crystal, symmetry, case, theory, remark, result, experiment
MgSnP2O8, C2/m, +0.5% biaxial strain in the (010) plane, DFT (PBEsol), doubtful, m_h* (harmonic average over directions) 1.983 m₀, -
CdCo3O4, R-3m, -, PBEsol+SOC, -, net spin moment 0.00 Bohr magnetons per atom, -
tetragonal VBBiO, #129, -, HSE06 hybrid DFT, -, computed band gap 0.00 eV, -
B2 CoGa, #221, +3.6% uniaxial strain along [001], r2SCAN meta-GGA, -, ρ 9.235 g/cm³; mean distance to the closest neighbouring atom 2.469 Å; shortest bond length from Co to its first coordination sphere 2.469 Å; longest Co–neighbour distance in the first coordination sphere 2.469 Å; average transverse strain -1.480 %, -
cubic CdS, #216, -, r2SCAN meta-GGA, -, m_h* (harmonic average over directions) 0.351 m₀, CdS (phase not stated): hole mass 0.8 m_e (weighted average)
monoclinic C₄H₄N₈, #14, at 4 GPa, r2SCAN+D4, -, electron band mass 1.33 m₀, -
triclinic TlC₄O₂F₂, #2, -, r2SCAN meta-GGA, -, electron band mass 1.11 m₀, -
trigonal Ca₂Ni₃CuSiGe, #156, -, DFT-LDA, -, volume per atom 16.5 Å³/atom, -
tetragonal BaZnSb₂, #139, -, DFT-LDA, -, computed band gap 0.00 eV, -
monoclinic VPd₆Au₂, #12, +1.5% shear strain between [001] and [010], PET-OMat-S (machine-learned potential), -, E_strain 0.882 meV/atom; σ_shear 1.211 GPa, -
orthorhombic TaRuCoCu, #47, -, MACE-MPA-0 (machine-learned potential), -, min. optical phonon freq. at Γ (imag. as negative) 111.3 cm⁻¹, -
tetragonal Ru₂Co₃PtAl₆, #123, -, TPSS, -, "near-Fermi-level density of states (DOS, window half-width ≈ 0.4 eV) 0.493 states/eV per atom; spin polarization ratio near the Fermi energy 7.08 %; maximum local spin moment 0.382 Bohr magnetons", -
tetragonal Na₂H₄AlO₄Cl, #129, -, DFT (PBEsol), -, heat of formation -1.74 eV/atom, -
rhombohedral COTe, #160, -, HSE06+D3, -, computed minimum direct band gap 4.150 eV; m_h* (harmonic average over directions) 1.735 m₀; Hill shear modulus 2.62 GPa; isotropic Young's modulus in the Voigt–Reuss–Hill (VRH) scheme 6.44 GPa; elastic stiffness c11 5.85 GPa; elastic stiffness c12 1.83 GPa, -
tetragonal U₄Ir₄TlIn, #83, +2.25% biaxial strain in the (001) plane, DFT (PBEsol), -, strain perpendicular to the (001) plane -2.807 %, -
monoclinic C₇H₄BrNO, #4, at 4 GPa, HSE06+D3, -, computed minimum direct band gap 3.472 eV, -
Rb2MgIBr3, Immm, at 3 GPa, HSE06 hybrid DFT, -, lattice parameter a 5.137 Å; b 5.490 Å; c-axis lattice parameter 16.55 Å; ρ 3.999 g/cm³; mean distance to the closest neighbouring atom 2.798 Å; shortest bond length from I to its first coordination sphere 2.745 Å, -
hexagonal NbTe₂, #194, "+2% biaxial strain in the (0001) plane, other dimensions held", vdW-DF2, -, "near-Fermi-level density of states (DOS, window half-width ≈ 0.4 eV) 0.716 states/eV per atom", -
tetragonal LiLa₂CuO₂S₂, #115, -, SevenNet-l3i5 (machine-learned potential), -, Hill shear modulus 36.04 GPa; isotropic Young's modulus in the Voigt–Reuss–Hill (VRH) scheme 93.58 GPa; elastic stiffness c11 154.5 GPa; elastic stiffness c12 50.86 GPa; elastic stiffness c13 53.59 GPa; elastic stiffness c33 91.49 GPa, -
monoclinic Pb₂Sb₂Te₃S₂, #8, -, r2SCAN meta-GGA, -, electron band mass 0.27 m₀, -
monoclinic GaAlO₃, #10, -, SCAN0, -, computed band gap 5.20 eV, "GaAlO3 (alloy, R-3c): band gap 6.45 eV (film, XPS energy-loss onset)"
tetragonal SiTe₂, #140, -, HSE06+D3, -, electron band mass 0.41 m₀, -
FeNiSi, P63/mmc, -, r2SCAN meta-GGA, doubtful, min. optical phonon freq. at Γ (imag. as negative) -441.9 cm⁻¹, -
trigonal LaBiGeN₂O₂, #156, -, DFT (PBEsol), doubtful, heat of formation -1.00 eV/atom, -